Computed values

compound & symmetry & system & method & remark & result & measured \\
\hline
orthorhombic SiWZr & Ima2, orthorhombic & - & PET-MAD-S 1.6 (machine-learned potential) & - & formation energy -0.42 eV per atom & - \\
rhombohedral Al$_4$As$_4$CdS & R3m, rhombohedral & biaxially strained by +1.5% in the (0001) plane & HSE06 & - & calculated minimum vertical band gap 2.349 eV & - \\
T-yttrium orthoniobate & - & uniaxial strain ε = +1.5% along [001] & r2SCAN & - & total (electronic + ionic) dielectric constant 18.1 & - \\
Cd2Be2S3Se & Pmm2 & - & PBEsol & - & total (electronic + ionic) dielectric constant 9.5 & - \\
CaOBr & C2/m & - & HSE06+D3(BJ) & - & maximum zone-centre vibrational frequency of the computational cell 952.0 1/cm & - \\
TaIrGa5 & P4/mmm & - & BEEF-vdW & - & cell volume per atom 17.0 Å^3/atom & - \\
trigonal CaPr$_2$S$_3$ & P$\bar{3}$m1, trigonal & - & PBEsol & - & total magnetic moment per atom 0.80 μB/atom & - \\
monoclinic Cu$_3$Pt & C2/m, monoclinic & - & PBEsol & - & cell volume per atom 12.4 Å^3/atom & - \\
trigonal OZr$_2$ & P$\bar{3}$1m, trigonal & - & PBEsol & - & mean density of states in a window of roughly ±0.2 eV centred on E$_F$ 0.474 states/eV per atom & - \\
tetragonal aluminum orthoarsenate & I$\bar{4}$, tetragonal & biaxially strained by +1% in the (001) plane & PBEsol & - & cell volume per atom 16.7 Å^3/atom & unstrained AlAsO4 (P3121): volume = 13.63 Å³/atom (293 K, diffraction) \\
monoclinic Ag$_5$Ba$_2$BiS$_4$Se$_2$ & C2/m, monoclinic & - & r2SCAN & - & S–neighbour distance averaged over the 5 closest atoms 2.812 Å; Se–neighbour distance averaged over the 5 closest atoms 2.853 Å & - \\
rhombohedral BaO$_6$Se$_2$ & R3, rhombohedral & - & optPBE-vdW & - & maximum zone-centre vibrational frequency of the computational cell 823.3 1/cm & - \\
trigonal As$_2$CaCd$_2$ & P$\bar{3}$m1, trigonal & - & LDA & - & cell volume per atom 22.5 Å^3/atom & volume = 23.99 Å³/atom (diffraction) \\
Hf3ZnCd2Ga6 & C2/m & - & PET-OMat-S (machine-learned potential) & - & G$_{VRH}$ 42.37 GPa; aggregate Young's modulus Y (VRH) 110.2 GPa; maximum zone-centre vibrational frequency of the computational cell 191.1 1/cm; formation energy referenced to the P4/mmm phases of HfZnGa$_2$ and HfCdGa$_2$ 6.965 meV/atom; Poisson's ratio from the Hill-averaged bulk and shear moduli 0.301; longitudinal sound velocity v$_l$ (polycrystalline) 3.938 km/s & - \\
Ag2ZnSnS4 & Pc & +1.5% biaxial strain in the (001) plane & PET-MAD-S 1.6 (machine-learned potential) & without LO-TO splitting & highest-frequency Γ mode without LO–TO splitting 331 1/cm & - \\
moganite (SiO2) & C2/c & - & r2SCAN & without LO-TO splitting & highest-frequency Γ mode without LO–TO splitting 1201 1/cm & SiO2 (rutile (stishovite), P42/mnm): highest zone-centre phonon = 967 cm⁻¹ (Raman scattering) \\
WPt2Cu & P4/mmm & - & LDA & - & elastic stiffness c13 229.0 GPa; elastic stiffness c33 360.3 GPa; elastic stiffness c44 161.8 GPa; Poisson's ratio from the Hill-averaged bulk and shear moduli 0.304; longitudinal sound velocity v$_l$ (polycrystalline) 4.854 km/s; isotropic aggregate V$_S$ 2.576 km/s & - \\
hexagonal tripotassium phosphide & P6/mmm, hexagonal & - & r2SCAN & - & mean density of states in a window of roughly ±0.2 eV centred on E$_F$ 0.603 states/eV per atom; Fermi-surface average of v$_F$ 1.148 10⁵ m/s & - \\
trigonal HfMoS$_3$Te & P3m1, trigonal & P = 1 GPa & r²SCAN+D3(BJ) & - & relative volume variation -2.416 % & - \\
orthorhombic AlN$_6$Sc$_5$ & Pmmm, orthorhombic & - & TPSSh & - & calculated minimum vertical band gap 0.838 eV & - \\
orthorhombic AlMn$_3$V$_2$ & Cmmm, orthorhombic & uniaxial strain ε = -0.8% along [100] & r2SCAN & doubtful & cell volume per atom 13.6 Å^3/atom & - \\
cubic AlNiPtTi & F$\bar{4}$3m, cubic & - & SCAN & doubtful: it includes the strain energy of another functional's geometry & formation energy -1.01 eV per atom & - \\
AlB3N3P & R3m & - & HSE06 & without LO-TO splitting & highest-frequency Γ mode without LO–TO splitting 1176 1/cm & - \\
triclinic GeLi$_2$MgSSe$_3$ & P1, triclinic & - & r2SCAN & - & formation energy -1.10 eV per atom & - \\